With r2SCAN0, we obtain for Cd3SSeTe (P3m1) a calculated E_g^dir of 1.719 eV.
With r2SCAN+rVV10, we obtain for hexagonal ordered In0.5Ga0.5Te (P63mc, No. 186) a calculated bandgap of 0.49 eV.
Calculations on tetragonal Sr2LaBiO6 (P4/mmm, No. 123) with MACE-MPA-0 (machine-learned potential) (remark: without LO-TO splitting) yield an ω_max(Γ) of 573 cm^-1.
With PBEsol, we obtain for orthorhombic LaN3O9 (C2221, No. 20) (remark: doubtful) an average electron effective mass of 5.17 m₀.
With PBEsol, we obtain for trigonal Ta2NbGe3 (P-3m1, No. 164) an atomic volume of 17.6 Å^3/atom.
Calculations on a sheet of SnSeTe with PBEsol yield a density of electronic states g(E) within roughly 0.2 eV on either side of the Fermi level of 0.392 states/eV per atom.
With PBEsol, we obtain for tetragonal ordered BaZr0.5Ti0.5O3 (P4/mmm, No. 123) (uniaxial strain ε = +0.5% along [001]) a calculated bandgap of 1.80 eV. When unstrained BaZr0.5Ti0.5O3 (alloy, Pm-3m) is measured, the band gap is 3.3 eV (diffuse reflectance).
With HSE06, we obtain for tetragonal BaTiO3 (2 GPa) a calculated bandgap of 3.24 eV. Experiment gives BaTiO3 (P4mm) at ambient pressure a band gap of 3.2 eV.
With vdW-DF-cx, we obtain for CaCl2-type CaBr2 (Pnnm) (+2.4% biaxial strain in the (100) plane) (remark: without LO-TO splitting) an ω_max(Γ) of 202 cm^-1.
With PBEsol, we obtain for tetragonal Mn3GaN (P4/mmm, No. 123) (remark: not the ground state) a length of lattice vector a of 3.745 Å, a cell parameter along the c axis of 3.731 Å, a density ρ of 7.886 g cm⁻³, an average nearest-neighbour interatomic distance of 2.024 Å, a distance from gallium to the closest atom in its first coordination shell of 2.643 Å and a longest Ga bond length in the first coordination shell of 2.648 Å.
With PET-OMat-S+D3(BJ) (machine-learned potential), we obtain for rhombohedral ordered GaTe0.25Se0.5S0.25 (R3m, No. 160) a Voigt–Reuss–Hill shear modulus of 18.66 GPa, an isotropic Young's modulus in the Voigt–Reuss–Hill (VRH) scheme of 46.40 GPa, an elastic stiffness c11 of 84.98 GPa, an elastic stiffness c12 of 22.63 GPa, an elastic stiffness c13 of 11.08 GPa and an elastic stiffness c33 of 37.28 GPa.
With PBE, we obtain for monoclinic TaNbO5 (P21/m, No. 11) (+1.6% biaxial strain parallel to (001)) a length of lattice vector a of 4.013 Å, a unit cell dimension b of 3.917 Å, a cell parameter along the c axis of 12.90 Å, a density ρ of 5.794 g cm⁻³, an average nearest-neighbour interatomic distance of 1.885 Å and a distance from niobium to the closest atom in its first coordination shell of 1.781 Å.
Calculations on tetragonal Ba2ScNbO6 (P4/mmm, No. 123) (uniaxial strain ε = +1% along [110]) with r2SCAN (remark: doubtful) yield an average electron effective mass of 0.48 m₀.
With vdW-DF-cx, we obtain for orthorhombic MoCrO6 (Amm2, No. 38) a harmonic mean of the directional hole effective masses of 1.493 m₀.
With PET-OMat-S (machine-learned potential), we obtain for cubic Rb3Bi (Fm-3m) (+1.5% uniaxial strain along [111]) a strain-induced change in total energy of 0.584 meV atom⁻¹ and an applied uniaxial stress (σ > 0 for tension) of 0.254 GPa.
Calculations on trigonal Cr5VC4 (P-3m1, No. 164) with PBE (remark: doubtful: it includes the strain energy of another functional's geometry) yield an E_f of -0.04 eV per atom.
With MACE-MPA-0 (machine-learned potential), we obtain for Ca3GaN3 (P4/mmm) (remark: without LO-TO splitting) an ω_max(Γ) of 766 cm^-1.
With LDA, we obtain for chalcopyrite CuAlS2 (uniaxial strain ε = +1% along [001]) an atomic volume of 17.8 Å^3/atom. Measurements on unstrained CuAlS2 (I-42d) find a volume of 18.57 Å³/atom (diffraction).
Calculations on hexagonal Ru5Rh (P-6m2, No. 187) with MACE-MPA-0 (machine-learned potential) yield an E_f of 0.01 eV per atom.
With revPBE, we obtain for cubic V (Im-3m, No. 229) an atomic volume of 13.8 Å^3/atom. In the lab, V (Im-3m) shows a volume of 13.86 Å³/atom (diffraction).
With r2SCAN, we obtain for monoclinic Ta5NbN3 (Cm, No. 8) (-1% biaxial strain parallel to (001)) a longest N bond length in the first coordination shell of 2.169 Å and an out-of-plane strain normal to (001) of 0.888 %.
Calculations on tetragonal PbTi2HfO6 (P4/mmm, No. 123) with PBE yield a density of electronic states g(E) within roughly 0.2 eV on either side of the Fermi level of 0.682 states/eV per atom and a largest local magnetic moment (spin contribution) of 0.001 μB.
Calculations on orthorhombic Ge2SiC (Pmm2, No. 25) ([010] axis strained by +2%, remaining dimensions unchanged) with PBE (remark: without LO-TO splitting) yield an ω_max(Γ) of 736 cm^-1.
Calculations on tetragonal ordered Zr0.5Hf0.5N (P4/mmm, No. 123) with MACE-MPA-0 (machine-learned potential) yield an E_f of -1.78 eV per atom.